Task: estimate the GGA-PBEsol result for ordered Sn0.5Si1.5GeC (Pmm2, #25) (biaxially strained by +3% in the ordered crystal's own (001) plane).
Answer: unit cell dimension a 3.222 Å, b lattice parameter 8.071 Å and unit-cell parameter c 5.274 Å

Q: What does GGA-PBE give for S substituting for Cl (site 3 of 4) in NaAgCl2 (P2/m) (1 in 12)?
A: The unit cell dimension a is 6.970 Å, the b lattice parameter is 3.916 Å, the unit-cell parameter c is 9.846 Å, the mean distance between the dopant and its 6 nearest neighbours is 2.664 Å and the volumetric strain based on volume per atom is -0.629 %.

Task: estimate the GGA-PBEsol result for NiAs-type chromium(II) telluride.
Answer: unit cell dimension a 4.051 Å, unit-cell parameter c 5.999 Å, crystallographic density D_x 6.996 g/cm3, nearest-neighbor distance averaged over all atoms 2.778 Å and shortest interatomic contact 2.778 Å
Experimentally, it has a = 3.997, c = 6.222 Å (NiAs-type hexagonal).

Q: What does rVV10 give for NbWS2Te2 (P3m1, #156)?
A: The unit cell dimension a is 3.478 Å, the unit-cell parameter c is 13.33 Å, the crystallographic density D_x is 7.084 g/cm3, the nearest-neighbor distance averaged over all atoms is 2.587 Å and the mean bond length at the S site for 3-fold coordination is 2.480 Å.